DFT results

compound  symmetry  system  method  remark  result  experiment
AlBN<sub>2</sub>  No. 160  +2% biaxial strain in the (0001) plane  r2SCAN  -  softest optical mode frequency at q = 0 (negative if unstable) 314.5 cm^-1  -
ZrOS  No. 216  -  PBE  -  softest optical mode frequency at q = 0 (negative if unstable) -53.77 cm^-1; average high-frequency dielectric constant 10.42; mean long-wavelength refractive index 3.228; extraordinary minus ordinary refractive index 0.000  -
BaTiO3  Amm2  -2.4% biaxial strain in the (100) plane  revPBE  -  softest optical mode frequency at q = 0 (negative if unstable) -189.8 cm^-1  -
TaNbCN  No. 156  -  PBE  -  softest optical mode frequency at q = 0 (negative if unstable) 141.5 cm^-1  -
L12 AuCu<sub>3</sub>  No. 221  -  PET-OMAD-S (machine-learned potential)  -  softest optical mode frequency at q = 0 (negative if unstable) 116.3 cm^-1  -
Ni<sub>4</sub>Al<sub>3</sub>Pt  No. 229  -  PET-OMat-S (machine-learned potential)  -  softest optical mode frequency at q = 0 (negative if unstable) -74.76 cm^-1  -
LiBaBi  No. 187  -  PBE  -  softest optical mode frequency at q = 0 (negative if unstable) 63.11 cm^-1  -
BiTeCl  No. 186  -  PBE+D3(BJ)  -  softest optical mode frequency at q = 0 (negative if unstable) 20.48 cm^-1  -
AsSbCl3I3  P3  -  PBE+D3(BJ)  -  softest optical mode frequency at q = 0 (negative if unstable) 47.15 cm^-1; average high-frequency dielectric constant 5.371; mean long-wavelength refractive index 2.318; extraordinary minus ordinary refractive index -0.426  -
MgAgCd<sub>2</sub>  No. 225  -  LDA  -  softest optical mode frequency at q = 0 (negative if unstable) 119.6 cm^-1  -
BN  Fmm2  +2% uniaxial strain along [010]  GFN1-xTB (tight binding)  -  softest optical mode frequency at q = 0 (negative if unstable) 636.3 cm^-1  -
zinc blende HgSe  No. 216  +3% biaxial strain in the (001) plane  r2SCAN  -  softest optical mode frequency at q = 0 (negative if unstable) 103.6 cm^-1  -
ordered CdTe<sub>0.5</sub>Se<sub>0.5</sub>  No. 115  -3% biaxial strain in the (001) plane  PBE  -  softest optical mode frequency at q = 0 (negative if unstable) 35.82 cm^-1  -
ordered Si<sub>0.5</sub>Ge<sub>0.5</sub>  No. 25  +3% biaxial strain in the (001) plane  LDA  -  softest optical mode frequency at q = 0 (negative if unstable) 74.93 cm^-1  -
BaPd<sub>2</sub>CS  No. 99  -  PET-MAD-S 1.6 (machine-learned potential)  -  softest optical mode frequency at q = 0 (negative if unstable) 38.45 cm^-1  -
ordered AlP<sub>0.25</sub>As<sub>0.25</sub>Sb<sub>0.5</sub>  No. 8  +2% biaxial strain in the (100) plane, other dimensions held  PBEsol  -  softest optical mode frequency at q = 0 (negative if unstable) 58.34 cm^-1  -
Cs<sub>5</sub>RbF<sub>6</sub>  No. 164  -  SevenNet-0 (machine-learned potential)  -  softest optical mode frequency at q = 0 (negative if unstable) 23.81 cm^-1  -
NaAgClBr  No. 160  -  MACE-MPA-0 (machine-learned potential)  -  softest optical mode frequency at q = 0 (negative if unstable) 46.04 cm^-1  -
Al5NP3As  Imm2  -  PET-OMat-S (machine-learned potential)  -  softest optical mode frequency at q = 0 (negative if unstable) 81.82 cm^-1  -
ReTe<sub>2</sub>  -  freestanding sheet  PBEsol  -  softest optical mode frequency at q = 0 (negative if unstable) 125.2 cm^-1  -
Bi<sub>2</sub>RuFeO<sub>6</sub>  No. 25  -  PET-OMat-S (machine-learned potential)  doubtful: it relaxed to a cell whose proportions differ from the given one's by over 8%  softest optical mode frequency at q = 0 (negative if unstable) -88.15 cm^-1  -
CaTiO<sub>3</sub>  No. 99  on the lattice of PbTiO3  LDA  -  softest optical mode frequency at q = 0 (negative if unstable) 121.1 cm^-1; average high-frequency dielectric constant 5.461; mean long-wavelength refractive index 2.337; extraordinary minus ordinary refractive index -0.134  unstrained CaTiO3 (perovskite, Pnma): electronic permittivity = 6.3, refractive index = 2.4 (at 589 nm, mean index, synthetic); unstrained CaTiO3 (perovskite, orthorhombic, Pnma): size of the birefringence = 0.002 (single crystal, at 589 nm)
GaAlNP  No. 156  -3% biaxial strain in the (0001) plane  PET-OMat-S+D3(BJ) (machine-learned potential)  -  softest optical mode frequency at q = 0 (negative if unstable) 74.55 cm^-1  -
WS<sub>2</sub>  No. 194  -3% biaxial strain in the (0001) plane  PBE+D3(BJ)  -  softest optical mode frequency at q = 0 (negative if unstable) 30.99 cm^-1; average high-frequency dielectric constant 11.55; mean long-wavelength refractive index 3.399; extraordinary minus ordinary refractive index -1.045  WS2 (P63/mmc): size of the birefringence = 1.31 (roughly, optically negative, for light of 1,550 nm, by spectroscopic ellipsometry, on exfoliated multilayer flakes); unstrained WS2 (3R, R3m): electronic permittivity = 6.8 (along c, from reflectance at 0.83 um, at liquid-nitrogen temperature); unstrained WS2 (layered, uniaxial, P63/mmc): refractive index = 2.44 (at 1550 nm, along c, spectroscopic ellipsometry)
ordered Ta<sub>0.5</sub>Nb<sub>0.5</sub>Sb  No. 44  -  PBEsol  -  softest optical mode frequency at q = 0 (negative if unstable) 105.3 cm^-1  -
ScGaO<sub>3</sub>  No. 12  -  SevenNet-0+D3(BJ) (machine-learned potential)  -  softest optical mode frequency at q = 0 (negative if unstable) 87.85 cm^-1  -
Hg<sub>2</sub>ZnS<sub>2</sub>Se  No. 8  -  Stillinger-Weber (force field)  -  softest optical mode frequency at q = 0 (negative if unstable) 60.34 cm^-1  -
ScYO3  R3c  -  PBEsol  -  softest optical mode frequency at q = 0 (negative if unstable) 166.7 cm^-1  -
LiRh2As  Fm-3m  at 6 GPa  optB88-vdW  -  softest optical mode frequency at q = 0 (negative if unstable) 170.8 cm^-1  -
BiAlPAs  No. 9  -  PET-OMat-S (machine-learned potential)  -  softest optical mode frequency at q = 0 (negative if unstable) 53.96 cm^-1  -
Ga<sub>3</sub>PAsSb  No. 156  -  r2SCAN  -  softest optical mode frequency at q = 0 (negative if unstable) 50.58 cm^-1  -
ordered Si<sub>0.3</sub>Ge<sub>0.7</sub>  No. 8  -  PET-MAD-S 1.6 (machine-learned potential)  -  softest optical mode frequency at q = 0 (negative if unstable) 74.60 cm^-1  -